[PBEsol] Ru7Al (Fm-3m): cell volume per atom = 13.4 Å^3/atom
[PET-MAD-S 1.6 (machine-learned potential)] MgRhPtAu (Pmmm): cell volume per atom = 15.3 Å^3/atom
[PET-MAD-S 1.6 (machine-learned potential)] SrPb₂Se₃ (P3̄m1): cell volume per atom = 30.0 Å^3/atom
[LDA] C3IN (P21/m): cell volume per atom = 19.4 Å^3/atom
[r2SCAN] CsH₂N (Cm): cell volume per atom = 18.8 Å^3/atom
[PBEsol] Nb₅In (P4/mmm), +1.2% biaxial strain in the (001) plane: cell volume per atom = 18.3 Å^3/atom
[r2SCAN] molybdenum monoarsenide (P6̄m2): cell volume per atom = 16.1 Å^3/atom
[mBEEF] Ba₂ScBiO₆ (R3̄), +2% biaxial strain in the (0001) plane: cell volume per atom = 15.4 Å^3/atom
[PBEsol] In₂Al₃P₅ (I4̄m2), at 3 GPa: cell volume per atom = 21.5 Å^3/atom
[SevenNet-0 (machine-learned potential)] SrPbLaTaO₆ (Cm): cell volume per atom = 15.7 Å^3/atom
[r2SCAN+SOC] AuAlSnS4 (I-4): cell volume per atom = 23.5 Å^3/atom
[r2SCAN] Pd2B (Pnnm), -1% uniaxial strain along [001]: cell volume per atom = 12.6 Å^3/atom; vs experiment: unstrained Pd2B (Pnnm): volume 12.47 Å³/atom (diffraction)
[PET-OMat-S+D3(BJ) (machine-learned potential)] WSSe (R3m), at 4 GPa: cell volume per atom = 17.6 Å^3/atom
[r2SCAN] ScCu₂Sn₃ (P6/mmm): cell volume per atom = 21.6 Å^3/atom
[PET-OMat-S (machine-learned potential)] Ta3NbNi2 (Fmm2): cell volume per atom = 15.7 Å^3/atom
[LDA] BaCaSb₂N₂ (P4̄m2): cell volume per atom = 20.7 Å^3/atom
[SevenNet-0 (machine-learned potential)] Ag₄CuIn (P3m1): cell volume per atom = 18.0 Å^3/atom
[HSE06] SbGa₂Al₃As₆ (P3m1): cell volume per atom = 24.5 Å^3/atom
[vdW-DF3-opt2] HfZrGe2O8 (I-4m2): cell volume per atom = 11.8 Å^3/atom
[MACE-MPA-0 (machine-learned potential)] MnAg₂AuS₄ (I4̄2m), +0.5% biaxial strain in the (001) plane (remark: doubtful: it relaxed to a cell whose proportions differ from the given one's by over 8%): cell volume per atom = 22.3 Å^3/atom
[HSE06] orthorhombic nickel germanide, +2% uniaxial strain along [001]: cell volume per atom = 13.3 Å^3/atom; vs experiment: unstrained NiGe (Pnma): volume 13.40 Å³/atom (diffraction)
[PBEsol] MgHg2ZnS4 (R3m): cell volume per atom = 23.0 Å^3/atom
[PBEsol] MgScCu₂ (Fm3̄m), +1% biaxial strain in the (111) plane: cell volume per atom = 15.9 Å^3/atom
[GAM] CuAgIn₂S₄ (I4̄): cell volume per atom = 24.5 Å^3/atom
[TM] Cs₂Al₂As₂S (C2/m): cell volume per atom = 28.7 Å^3/atom
[HSE06] Heusler TiCu₂Al, -3% uniaxial strain along [110]: cell volume per atom = 13.4 Å^3/atom; vs experiment: unstrained TiCu2Al (Fm-3m): volume 13.66 Å³/atom (diffraction)
[LAK] MgTiNi4 (F-43m): cell volume per atom = 12.9 Å^3/atom
[PBEsol] chalcopyrite magnesium silicon arsenide: cell volume per atom = 23.4 Å^3/atom
[PET-OMat-S+D3(BJ) (machine-learned potential)] Mn2CoAl (F-43m), -3% biaxial strain in the (110) plane: cell volume per atom = 10.8 Å^3/atom
[r2SCAN] MgZnSe₂ (P4̄m2): cell volume per atom = 24.4 Å^3/atom
[PET-MAD-S 1.6 (machine-learned potential)] Ge₅Se₄Te (I4/mmm): cell volume per atom = 23.3 Å^3/atom
[HSE06] Ba₂Sb₂O₅ (P2₁/c): cell volume per atom = 18.2 Å^3/atom